DFT results

* (101) PV2 surface (Pnma, no. 62): DFT-r2SCAN E_vac − E_F 4.25 eV
* Ca4Nb2O9 (P-3c1): a calculation of effective masses (r2SCAN on HSE06's structure, without spin-orbit coupling) (remark: or more) maximum eigenvalue of the hole effective-mass tensor 50 mₑ
* Hf2Si (I4/mcm), (101) surface: DFT-r2SCAN E_vac − E_F 3.41 eV
* laffittite (AgAsHgS3): r2SCAN+rVV10 volume per atom 21.9 Å^3/atom [measured: volume = 21.86 Å³/atom (diffraction)]
* N5Sc4Ti (C2/m, no. 12): DFT-r2SCAN shear modulus 179 GPa, E-modulus 426 GPa
* ordered Mg0.2Zn0.8Se (Cmc21, no. 36): DFT-r2SCAN mass density 4.82 g/cc, energy above the lowest-energy combination of other phases 10 meV per atom, atomization energy per atom 2.99 eV atom⁻¹
* Hf3Si4Zr2 (P21/c, no. 14): r2SCAN, at 300 K with vibrations vibrationally corrected r²SCAN volume at room temperature 18.12 Å^3/atom
* MgSi23 (Pm-3n, no. 223): DFT-r2SCAN B_0 81 GPa
* PbFCl-type FLaS: r2SCAN+rVV10 highest AO figure of merit for longitudinal acoustic waves 6.54 10⁻¹⁵ s³/kg, max. Brillouin FOM (n⁷p²/ρv) 198.9 10⁻⁹ m² s/kg, orientation-averaged dn/dp 3.75 10⁻³ per GPa, maximum stress-optic coefficient 12.3 per TPa
* Mg2Nd5 (C2/c, no. 15): r2SCAN+rVV10 volume per atom 31.4 Å^3/atom
* Mg2N3V (Cmc21, no. 36): DFT-HSE06 calculated smallest direct gap 3.42 eV
* CaGe2O5 (Pbam): Boltzmann equation in r2SCAN r2SCAN BTE coherent share of κ_lat at room temperature 5.78 %, lattice thermal conductivity anisotropy ratio κ_max/κ_min at room temperature (BTE, r2SCAN) 1.55, lattice thermal conductivity along the least conductive direction at room temperature (BTE, r2SCAN) 7.74 W/(m·K), mean fractional phonon linewidth ⟨Γ/ω⟩ at room temperature from r²SCAN 1.3 %, average κ_L at room temperature (BTE, r2SCAN) 10.42 W/(m·K)
* LaPd2Al3 (P6/mmm): DFT-r2SCAN net magnetic moment μ 0.00 μB/atom
* (100) Cr2K2MnS6 surface (Cm, no. 8): DFT-r2SCAN (remark: may be polar) surface energy σ 0.44 J/m^2
* Zr6C3O2 (C2/m), (131) surface: DFT-r2SCAN surface energy σ 1.72 J/m^2
* KPd3Tl2 (P6/mmm, no. 191): DFT-r2SCAN net magnetic moment μ 0.00 μB/atom
* TiW (Pm-3m, no. 221): DFT-r2SCAN heat of formation 0.14 eV atom⁻¹
* Ge2Zr (Cmcm, no. 63): DFT-r2SCAN volume per atom 18.3 Å^3/atom [measured: volume = 17.78 Å³/atom (diffraction)]
* CuGdO2 (R-3m, no. 166): DFT-HSE06 calculated smallest direct gap 3.99 eV
* F4MnSr (I41/a, no. 88): r2SCAN+U maximum on-site magnetic moment 4.17 μ_B, μ_0M_s 0.00 T, E(lowest non-FM order) − E(FM) -1 meV per magnetic atom
* F2O6S2Sn (P21/c, no. 14): r2SCAN+rVV10 shear modulus 11 GPa, E-modulus 29 GPa
* Bi2SSe2 (R-3m, no. 166): HSE06+D3 calculated bandgap 0.55 eV
* V12O29 (C2/m): r2SCAN+U shear modulus 43 GPa, E-modulus 111 GPa
* Ge6NiY2 (Cmce, no. 64): DFT-r2SCAN mass density 6.56 g/cc, energy above the lowest-energy combination of other phases -19 meV per atom, atomization energy per atom 4.60 eV atom⁻¹, density of states at the Fermi level 0.22 per eV per atom